compound & space group & experimental value & theory & calculated Eg [eV] \\
\hline
rhombohedral BiTl2SbTe4 & R-3m, #166 & - & DFT-HSE06 & 0.52 \\
triclinic AlLi3S3 & P1, #1 & - & DFT-HSE06 & 5.02 \\
rhombohedral LuRbS2 & R-3m, #166 & LuRbS2 (R-3m): band gap = 4.0 eV (doped, band edge in photoluminescence excitation) & DD-r²SCANH with spin-orbit coupling & 3.90 \\
orthorhombic potassium pentafluoroantimonate & Cmcm, #63 & - & DFT-HSE06 & 6.08 \\